Computed values

[HSE06 hybrid DFT] Si2N2O in Cmc21, +1% uniaxial strain along [100]: calculated smallest direct gap = 6.361 eV
[HSE06+D3(BJ)] AgAu₂N (silver gold nitride) in P4/mmm, tetragonal, +1% isotropic strain within the (001) plane: calculated smallest direct gap = 1.234 eV
[HSE06@PBE] GeSi3 in Pmn21, -1.5% biaxial strain in the (001) plane: calculated smallest direct gap = 1.249 eV
[LAK] WMoS₃Te in P3m1, trigonal, -4.5% (0001) biaxial strain, out-of-plane dimension fixed: calculated smallest direct gap = 1.024 eV
[DFT (PBEsol)] LaAlO3 in I4/mcm, -1% uniaxial strain along [001]: calculated smallest direct gap = 3.655 eV; vs experimental value: unstrained LaAlO3 (R-3c): band gap 5.6 eV (single crystal, optical measurement)
[r2SCAN meta-GGA] InAl₂P₃ (indium aluminum phosphide) in P3m1, trigonal: calculated smallest direct gap = 2.436 eV
[GW (G0W0@PBEsol)] Pb2SnTiO6 in Pmm2: calculated smallest direct gap = 3.262 eV
[PBE0@PBE] wurtzite cadmium selenide: calculated smallest direct gap = 2.203 eV; vs experimental value: band gap 1.7 eV (hexagonal)
[HSEsol] GeSnO₄ in P6₃mc, hexagonal: calculated smallest direct gap = 4.011 eV
[r2SCAN meta-GGA] SnSiC₂ in P3m1, trigonal, -3% uniaxial deformation along [0001]: calculated smallest direct gap = 2.368 eV
[r2SCAN0] MgSnTa₂O₈ (magnesium tin tantalum oxide) in Amm2, orthorhombic, +1% isotropic strain within the (010) plane: calculated smallest direct gap = 4.954 eV
[HSE06@PBE] SnNBr, 2D slab: calculated smallest direct gap = 2.296 eV
[GLLB-SC] Cd4MgZnSe2Te4 in P3m1: calculated smallest direct gap = 1.260 eV
[HSE06@PBE] aluminum oxyfluoride in Pmmn, orthorhombic: calculated smallest direct gap = 7.395 eV
[PBEsol0] NbMnCoAl intermetallic in F4̄3m, cubic (remark: doubtful: the step to a band edge, which was taken from another method's bands, may not hold here): calculated smallest direct gap = 2.001 eV
[HSE06 hybrid DFT] HfSSe in C2/m, monoclinic: calculated smallest direct gap = 1.128 eV